crystal, space group, case, method, remark, cell volume per atom [A^3/atom], measured
Ga, Cmce, +1% biaxial strain in the (100) plane, DFT-PBE, "doubtful: the k-mesh, or the interpolation on it, may be too coarse", 20.6, unstrained Ga (Cmce): volume 19.59 Å³/atom (diffraction)